When a (110)-oriented surface of chalcopyrite InCuSe2 (I-42d) (4.1 Å slab) is calculated with revPBE+D3 (remark: doubtful: it includes the strain energy of another functional's geometry), the surface energy γ is 0.6 J m⁻².
When a (010)-oriented surface of Sn2GaY2As (Amm2) (6.6 Å slab) is calculated with MACE-MPA-0 (machine-learned potential), the surface energy γ is 0.8 J m⁻².
We ran PBEsol on a (11-20)-oriented surface of hexagonal NiTe (7.9 Å slab) and found that its computed bandgap energy is 0.0 eV.
We ran rev-vdW-DF2 on YGe2SbTe5 (P3m1) and found that its computed maximum gap around the Fermi energy is 0.490 eV and its computed ε(lowest unoccupied) − ε(highest occupied) is 0.490 eV.
We ran PBE on a neutral gallium-site vacancy (site 2 of 2) in cadmium thiogallate (Ga2CdS4) (supercell size: 35 atoms) and found that its average outward displacement of the defect's nearest neighbors is 0.008 Å and its maximum host-atom displacement is 0.108 Å.
We ran PBEsol on O substituting for N (next to 3 Si) in Sn3Si3N8 (P-6) (1 in 16) and found that its energy of substitution is -0.9 eV.
When a neutral gold antisite on the palladium site in Ag6AuPd (P4/mmm) (32-atom host supercell, chemical potentials taken from the elemental phases) is calculated with PET-MAD-S 1.6 (machine-learned potential), the defect formation enthalpy ΔH_f is 0.1 eV.
When a neutral oxygen interstitial defect in NbTa2N3 (P-62c) (supercell size: 36 atoms) is calculated with PBE, the DOS near E_F (about ±0.4 eV) is 0.105 states/eV per atom.
When a (110)-oriented surface of Ru2VTa (P4/mmm) (6.2 Å slab) is calculated with LDA (remark: doubtful: it includes the strain energy of another functional's geometry), the surface energy γ is 3.1 J m⁻².
When a (110)-oriented surface of ZB GaAs (4.0 Å slab) is calculated with r2SCAN, the VBM depth below vacuum is 5.5 eV. Experimentally, the (110) surface of GaAs (F-43m) has an ionisation energy of 5.5 eV (zinc blende, single crystal, (110) face, cleaved in UHV).
When the (110) surface of zinc-blende BP (F-43m) (4.8 Å film) is calculated with SCAN (remark: doubtful: it includes the strain energy of another functional's geometry), the surface energy γ is 2.2 J m⁻².
We ran LDA on AlIn2P3 (Cc) and found that its ΔH_f is -0.4 eV/atom.
We ran SevenNet-0 (machine-learned potential) on a neutral titanium antisite on the hafnium site in TiHfSe2Te2 (P3m1) (24-atom host supercell, chemical potentials taken from the elemental phases) (remark: doubtful: it includes the strain energy of another functional's geometry) and found that its defect formation enthalpy ΔH_f is 0.3 eV.
When Nb2AsP (Imm2) is calculated with LDA, the cell volume per atom is 16 Å³/atom.
We ran PBEsol on a (001)-oriented surface of NaCl-type CaTe (12.6 Å slab) and found that its EA is 3.1 eV. In experiments on CaTe (Fm-3m), the electron affinity is 3.53 eV (temperature dependence of conductivity and thermionic emission).
We ran r2SCAN+D3(BJ) on a sheet of MnS2 (P-1) (1-layer slab) and found that its mean nearest-neighbour (NN) spacing is 2.205 Å, its thickness between the outermost atoms is 3.199 Å, its cell length a is 6.045 Å and its unit-cell parameter b is 6.150 Å.
When NaLiTaNbO6 (R3) is calculated with LDA (remark: doubtful: it includes the strain energy of another functional's geometry), the ΔH_f is -2.9 eV/atom.
We ran PBE on the (11-20) surface of HgZnO2 (P3m1) (6.8 Å film) and found that its mean nearest-neighbour (NN) spacing is 1.950 Å, its film thickness t from the outermost nuclear positions is 5.545 Å and its minimum atomic pair distance r_min is 1.849 Å.
When a (010)-oriented surface of WHfO4 (Cmmm) (3.5 Å slab) is calculated with PBE, the DOS near E_F (about ±0.2 eV) is 0.515 states/eV per atom.
We ran AM05 on CuMg3O4 (Pm-3m) and found that its DOS near E_F (about ±0.4 eV) is 0.167 states/eV per atom.
We ran PBE on Zr substituting for Hf (site 3 of 4) in Hf4S2Se3Te3 (P3m1) (1 in 12) (remark: doubtful: it includes the strain energy of another functional's geometry) and found that its energy of substitution is -0.1 eV.
When ScSbTe3 (P2/m) is calculated with PBE+D3(BJ), the cell length a is 7.258 Å, the unit-cell parameter b is 4.137 Å, the c-axis length is 10.38 Å, the density is 6.037 g/cm3, the mean nearest-neighbour (NN) spacing is 2.913 Å and the conventional unit-cell parameter β is 104.0 deg.
We ran PBE on Zn4SiGe3N8 (P1) and found that its ΔH_f is -0.2 eV/atom.
When a neutral S-on-Se antisite in NbWS2Se2 (P-6m2) (24-atom cell) is calculated with rev-vdW-DF2, the DOS near E_F (about ±0.4 eV) is 0.391 states/eV per atom.
We ran PBE on ZnMg2Ba3B3O9F3 (R3) and found that its cell volume per atom is 14 Å³/atom.
When a sheet of Sn2ZrHfTe8 is calculated with PBEsol, the DOS near E_F (about ±0.4 eV) is 0.398 states/eV per atom.
We ran PBE+D3(BJ) on a nitrogen-on-sulfur substitution in 1T-TiS2 (P-3m1) (doped at 1 in 18, biaxially strained by +1.5% in the (0001) plane) and found that its cell length a is 3.412 Å, its c-axis length is 5.429 Å, its average nearest-neighbor distance at the 3-coordinate dopant site is 1.925 Å and its relative change in volume per atom is -0.996 %.
We ran r2SCAN on the (010) surface of Ag2Ni3Sn2 (Cm) (10.0 Å film) and found that its mean nearest-neighbour (NN) spacing is 2.509 Å, its film thickness t from the outermost nuclear positions is 8.390 Å and its minimum atomic pair distance r_min is 2.386 Å.
When VTaP2 (Imm2) is calculated with PBEsol, the cell length a is 3.208 Å, the unit-cell parameter b is 3.268 Å, the c-axis length is 10.92 Å, the density is 8.526 g/cm3, the mean nearest-neighbour (NN) spacing is 2.423 Å and the minimum atomic pair distance r_min is 2.383 Å.
We ran PBE+D3(BJ) on a sheet of Mo2S3Se (Cm) (2-layer) and found that its mean nearest-neighbour (NN) spacing is 2.420 Å, its thickness between the outermost atoms is 9.462 Å and its mean interlayer distance is 6.169 Å.
When a (010)-oriented surface of Zr4CN3 (C2/m) (8.1 Å slab) is calculated with r2SCAN (remark: doubtful: it includes the strain energy of another functional's geometry), the surface energy γ is 3.0 J m⁻².
We ran RPBE on YNi2B2C (I4/mmm) (remark: doubtful: it includes the strain energy of another functional's geometry) and found that its ΔH_f is -0.5 eV/atom.